Simulation summary

VWO5 [I4mm], on the lattice of HfWO5
functional: DFT (PBE)
DOS near E$_F$ (about ±0.2 eV): 0.370 states/eV per atom
near-E$_F$ spin polarization: 90.44 %
largest local spin magnetic moment μ$_{spin}$: 0.936 Bohr magnetons

fluorite-type AuGa$_2$, keeping the AuAl$_2$ lattice
functional: DFT (r2SCAN)
DOS near E$_F$ (about ±0.2 eV): 0.277 states/eV per atom
⟨v$_F$⟩: 11.72 10⁵ m/s

nickel (Ni) [Im$\bar{3}$m, #229]
functional: DFT (PBEsol)
DOS near E$_F$ (about ±0.2 eV): 1.693 states/eV per atom
⟨v$_F$⟩: 2.658 10⁵ m/s
near-E$_F$ spin polarization: -57.97 %
largest local spin magnetic moment μ$_{spin}$: 0.541 Bohr magnetons
measured: Ni (Fm-3m): ordered moment = 0.62 μB (for Ni, neutron scattering)

HfNi$_2$Si$_4$Ti [Pm, #6]
functional: DFT (PBEsol)
DOS near E$_F$ (about ±0.2 eV): 0.573 states/eV per atom

AuCuNiSn [F$\bar{4}$3m, #216]
functional: DFT-LDA
DOS near E$_F$ (about ±0.2 eV): 0.469 states/eV per atom
⟨v$_F$⟩: 7.009 10⁵ m/s

AsIn$_4$P$_3$ [R$\bar{3}$m, #166]
functional: DFT (r2SCAN)
DOS near E$_F$ (about ±0.2 eV): 0.457 states/eV per atom

cubic Cu$_5$Lu, +2% biaxial (001) strain at constant perpendicular cell length
functional: DFT (PBEsol)
DOS near E$_F$ (about ±0.2 eV): 0.557 states/eV per atom
strain energy: 8.579 meV/atom
mean biaxial stress (tension positive): 5.080 GPa

CaGa$_2$ [P6$_3$/mmc, #194], P = 1 GPa
functional: DFT (r2SCAN)
DOS near E$_F$ (about ±0.2 eV): 0.087 states/eV per atom

Cu$_4$Ni [R$\bar{3}$m, #166], uniaxial strain ∥ [0001]: +1.2%
functional: DFT (PBEsol)
DOS near E$_F$ (about ±0.2 eV): 0.473 states/eV per atom
strain energy: 1.008 meV/atom

C$_2$HfTa [P4/mmm, #123]
functional: TPSS
DOS near E$_F$ (about ±0.2 eV): 0.268 states/eV per atom
⟨v$_F$⟩: 8.073 10⁵ m/s

CN$_3$Nb$_2$Ta$_2$ [P4/mmm, #123], P = 8 GPa
functional: LDA (VWN)
DOS near E$_F$ (about ±0.2 eV): 0.466 states/eV per atom

FeBiCl [Pmn21]
functional: DFT (r2SCAN)
DOS near E$_F$ (about ±0.2 eV): 0.441 states/eV per atom
near-E$_F$ spin polarization: 11.93 %
largest local spin magnetic moment μ$_{spin}$: 3.029 Bohr magnetons

tungsten triselenide (WSe$_3$) [P4/nmm, #129]
functional: DFT-LDA
remark: doubtful: it relaxed to a cell whose proportions differ from the given one's by over 8%
DOS near E$_F$ (about ±0.2 eV): 0.332 states/eV per atom

CuO$_4$Sn$_3$, two-dimensional (2D) nanosheet, uniaxial ΔL/L$_0$ = +6% along the in-plane direction orthogonal to a shortest lattice vector
functional: revPBE
DOS near E$_F$ (about ±0.2 eV): 0.222 states/eV per atom
near-E$_F$ spin polarization: 6.37 %
largest local spin magnetic moment μ$_{spin}$: 0.339 Bohr magnetons

C$_3$Ge$_2$HfSi$_4$ [I$\bar{4}$m2, #119], uniaxial strain ∥ [001]: -3%
functional: TPSS
DOS near E$_F$ (about ±0.2 eV): 0.270 states/eV per atom

MoReS2Se2 [Cm], +3% biaxial strain in the (100) plane
functional: PBE+D3(BJ)
DOS near E$_F$ (about ±0.2 eV): 0.513 states/eV per atom
strain energy: 17.03 meV/atom
mean biaxial stress (tension positive): 4.818 GPa

trigonal barium disilicide
functional: DFT (PBE)
DOS near E$_F$ (about ±0.2 eV): 0.334 states/eV per atom
⟨v$_F$⟩: 5.755 10⁵ m/s
ΔE relative to Pnma: 18.35 meV/atom

NbWS2Se2 [P-6m2]
functional: vdW-DF
DOS near E$_F$ (about ±0.2 eV): 0.495 states/eV per atom

CaO$_6$SrTa$_2$ [P4/mmm, #123]
functional: vdW-DF-cx
DOS near E$_F$ (about ±0.2 eV): 0.235 states/eV per atom

nickel trialuminide (NiAl$_3$) [I4/mmm, #139]
functional: DFT (PBEsol)
DOS near E$_F$ (about ±0.2 eV): 0.494 states/eV per atom
⟨v$_F$⟩: 6.821 10⁵ m/s
polarization-averaged intraband plasma energy: 7.293 eV
Drude plasma frequency for light polarized in the basal plane: 7.398 eV
ω$_p$ ∥ c: 7.077 eV
orientation-averaged ρλ product: 7.274 10⁻¹⁶ Ω m²

GeNi$_2$Si [Pmm2, #25]
functional: DFT (r2SCAN)
DOS near E$_F$ (about ±0.2 eV): 0.295 states/eV per atom
⟨v$_F$⟩: 6.037 10⁵ m/s

MoN$_2$Ti$_3$ [Imm2, #44], uniaxial strain ∥ [010]: +1.5%
functional: DFT (r2SCAN)
DOS near E$_F$ (about ±0.2 eV): 0.685 states/eV per atom

Fe2PtNi [Pmmm], -1.6% biaxial strain in the (010) plane
functional: DFT-LDA
DOS near E$_F$ (about ±0.2 eV): 0.806 states/eV per atom
⟨v$_F$⟩: 3.280 10⁵ m/s
near-E$_F$ spin polarization: -11.95 %
largest local spin magnetic moment μ$_{spin}$: 2.540 Bohr magnetons

AgAu$_2$CuSn$_2$ [Immm, #71], uniaxial strain ∥ [001]: -0.75%
functional: DFT (PBE)
DOS near E$_F$ (about ±0.2 eV): 0.345 states/eV per atom